r²SCAN predicts that CrF6Rb2 [I4/mmm, no. 139] has a volume of 17.0 Å³ per atom. As measured, CrF6Rb2 (Fm-3m) has a volume of 17.20 Å³/atom (diffraction).
r²SCAN predicts that H8La3Th [Pm-3m, no. 221] has a density of 6.17 g/cm³, an energy above competing phases of -3 meV/atom, a cohesive energy of 3.74 eV/atom and a states at Fermi level of 0.27 per eV per atom.
r²SCAN+U gives CoCu2O4 [Fd-3m, no. 227] a bulk modulus of 185 GPa.
r²SCAN gives AgGaSeS [Cc] a shear modulus of 19 GPa and a Young's modulus of 51 GPa.
r²SCAN gives Co2Ga5La [Immm, no. 71] a formation energy of -0.41 eV per atom.
r²SCAN gives HfAl4C4 [P-3m1] a volume of 11.7 Å³ per atom.
r²SCAN+U predicts that Cr2LiMo3O12 [P21/c, no. 14] has a volume of 14.5 Å³ per atom.
r²SCAN gives AlCdCuTe3 [I-42d, no. 122] a density of 5.44 g/cm³, an energy above competing phases of 14 meV/atom and a cohesive energy of 3.02 eV/atom.
r²SCAN predicts that α-NaAlO2 [R-3m] has a mean linear thermal expansion at 300 K in the full quasi-harmonic approximation by r2SCAN of 11.5 10⁻⁶/K and a share of the positive part of the expansion at 300 K that modes with a negative Grüneisen parameter cancel, by r2SCAN of 0.00 %.
r²SCAN predicts that the (11-20) surface of CaIn6Ni4 [P-6m2, no. 187] (NM calculation) has a work function of 4.11 eV.
r²SCAN predicts that NpS3Y2 [P-3m1, no. 164] has a magnetic moment of 0.00 μB per atom.
the RPA on formation and cohesion (on r²SCAN's orbitals) gives GaLiO6Si2 clinopyroxene [C2/c, no. 15] a cohesive energy by the RPA of 5.54 eV per atom and a formation energy by the RPA of -2.76 eV per atom.